Calculated properties

Compound	Symmetry	Case	Theory	Result	observed
tetrataenite (FeNi)	-	-	GGA-PBEsol	atomic volume 10.8 Å3/atom	volume 11.49 Å³/atom (diffraction)
rhombohedral Na2KSbCl6	R3	magnesium on the sodium site (site 1 of 2), 1 in 8	HSE06 hybrid DFT	substitutional energy 1.36 eV	-